Calculated properties

r²SCAN gives monoclinic AgCdInS3 (#4) a lowest antisite pair formation energy of 0.26 eV.
r2SCAN+rVV10 predicts that orthorhombic Rh3Si2Te4 (#61) has a ΔEf of -0.40 eV/atom.
r²SCAN gives monoclinic Rb2Zn2O3 (#14) a theoretical density of 5.25 g cm⁻³, a ΔE vs. competing phases of 53 meV per atom and an energy of cohesion of 3.31 eV/atom.
r2SCAN+U gives rhombohedral BaNiF6 (#166) a volume per atom of 13.5 A^3/atom.
r²SCAN gives the (111) surface of SrAuPb (F-43m) a specific surface energy of 0.63 J m⁻².
HSE06 defect energies in mass action gives Al-doped 4H-SiC (10^17.75 cm⁻³) grown at 1550 °C with an anion share of 1 (remark: in holes, at the solubility limit) a log10 of the doping limit per cubic centimeter of 18.18.
r²SCAN gives orthorhombic SrSnO3 (Pnma) a calculated band gap Eg of 2.62 eV. Experimentally, it has a band gap of 3.9 eV (powder, 295 K, UV-Vis-NIR reflectance).
PBEsol predicts that CeIrSb (Pnma) has a net spin moment of 0.00 μ_B/atom.
PBE gives orthorhombic CsBa4Pt5 (#63) a ΔEf of -0.66 eV/atom.
VASP (PBE, initial state) predicts that the HO-Si(O)-S-Si-SH dimer structure (ε = +0.5%) has a ΔEB(O 1s) of -0.95 eV and a Si 2p binding energy shift of the right atom of 0.84 eV.
r2SCAN+rVV10 predicts that tetragonal NaGaSiTe4 (#82) has a ΔEf of -0.35 eV/atom.
r2SCAN+rVV10 predicts that trigonal LaI2 (#164) (remark: the magnetic order is undecided) has a largest atomic magnetic moment of 0.04 μ_B, a μ0M of 0.01 T, a magnitude of the spin polarization at the Fermi level of 7 % and an energy gain of the FM state over the most stable alternative spin configuration of 0.0 meV per magnetic atom.
r²SCAN gives cubic ThNF (#216) a bulk elastic modulus of 171 GPa.
r2SCAN+rVV10 gives hexagonal SnS2 (#194) a theoretical density of 3.92 g cm⁻³, a ΔE vs. competing phases of 26 meV per atom and an energy of cohesion of 3.70 eV/atom. In the lab, SnS2 (P-3m1) shows a cohesive energy of 3.49 eV per atom (heats of formation). In the lab, SnS2 (berndtite (beta), P-3m1) shows a density of 4.46 g/cm³.
PBE predicts that BaCaMg2Si2 (P4/nmm) has a volume per atom of 25.9 A^3/atom.
Our DFT code (PBEsol) gives GaN: GaN with 1 C, 1 O and 1 H added, and 2 Ga and 1 N removed, structure 652ec9 an energy change from the start of -14.89 eV.